Computed values

Task: estimate the HSE06 hybrid DFT result for Y6ZnGe2S14 (space group P3).
Answer: theoretical least direct gap 3.13 eV, density 4.11 g/cm³ and energy above competing phases 26 meV/atom

Q: What does HSE06 hybrid DFT give for CaMgTe2 (space group R-3m)?
A: The theoretical least direct gap is 3.23 eV.

Q: What does r2SCAN+rVV10 give for Zn2Al2PN5 (space group Pc)?
A: The theoretical least direct gap is 3.74 eV.

Q: What does HSE06 hybrid DFT give for MoSbO4 (space group I41md)?
A: The theoretical least direct gap is 0.76 eV, the density is 6.61 g/cm³ and the energy above competing phases is 114 meV/atom.

Task: estimate the r2SCAN+rVV10 result for TbInZrS5 (space group Pnma) (without spin polarization) (remark: 4f levels left out).
Answer: theoretical least direct gap 1.02 eV

Task: estimate the r2SCAN meta-GGA result for Sr3IrO5 (space group P4/mbm).
Answer: theoretical least direct gap 0.16 eV

Task: estimate the HSE06 hybrid DFT result for Mg2TiNbO5N (space group P1).
Answer: theoretical least direct gap 4.12 eV and theoretical band gap with spin-orbit coupling 4.12 eV

Q: What does HSE06 hybrid DFT give for CaReO3 (space group Pnma)?
A: The theoretical least direct gap is 2.59 eV, the density is 7.79 g/cm³ and the energy above competing phases is 1 meV/atom.

Task: estimate the HSE06 hybrid DFT result for Ca2Si (space group Fm-3m).
Answer: theoretical least direct gap 1.05 eV
Experiment gives Ca2Si (Pnma) a band gap of 0.9 eV (298 K, from conductivity slope or optical absorption edge, not stated which).

Task: estimate the r2SCAN+U result for CrBF6 (space group P-1).
Answer: theoretical least direct gap 3.56 eV

Task: estimate the HSE06 hybrid DFT result for CsK2LiGe2Si2 (space group P212121).
Answer: theoretical least direct gap 2.01 eV and theoretical band gap with spin-orbit coupling 1.95 eV

Q: What does HSE06 hybrid DFT give for Zr(HPO4)F2 (space group P-1)?
A: The theoretical least direct gap is 6.99 eV.

Task: estimate the r2SCANh result for Mn2SiTe4 (space group Pccm).
Answer: theoretical least direct gap 2.24 eV, theoretical band gap with spin-orbit coupling 1.77 eV, density 4.47 g/cm³ and energy above competing phases 20 meV/atom

Task: estimate the r2SCAN+rVV10 result for Mn3ZrS5 (space group Cmcm).
Answer: theoretical least direct gap 0.47 eV

Q: What does r2SCAN meta-GGA give for MgSc2NbO5N (space group P1)?
A: The theoretical least direct gap is 3.23 eV.

Task: estimate the HSE06 hybrid DFT result for AuInTe2 (space group P42/mbc).
Answer: theoretical least direct gap 0.26 eV

Q: What does r2SCANh give for Cu2MoO5 (space group I41/a)?
A: The theoretical least direct gap is 2.53 eV, the density is 5.39 g/cm³ and the energy above competing phases is 60 meV/atom.

Q: What does HSE06 hybrid DFT give for BaSi(PO4)2 (space group C2/m)?
A: The theoretical least direct gap is 7.47 eV.

Task: estimate the r2SCAN meta-GGA result for Ga3Al2N5 (space group Cmc21).
Answer: theoretical least direct gap 3.34 eV
In the lab, Al0.4Ga0.6N (alloy, wurtzite, P63mc) shows a band gap of 4.22 eV (film, 295 K, optical transmission).

Q: What does HSE06 hybrid DFT give for NaLiO2 (space group Cmme)?
A: The theoretical least direct gap is 4.89 eV.

Q: What does HSE06 hybrid DFT give for alpha-B2O3 (space group P3121)?
A: The theoretical least direct gap is 8.71 eV.

Task: estimate the r2SCAN+U result for Fe2AlVO6 (space group R3).
Answer: theoretical least direct gap 1.19 eV

Q: What does r2SCAN meta-GGA give for CaAuGaO4 (space group P212121)?
A: The theoretical least direct gap is 2.70 eV.

Q: What does HSE06 hybrid DFT give for Zn2ScAlSe5 (space group R3m)?
A: The theoretical least direct gap is 0.92 eV and the theoretical band gap with spin-orbit coupling is 0.79 eV.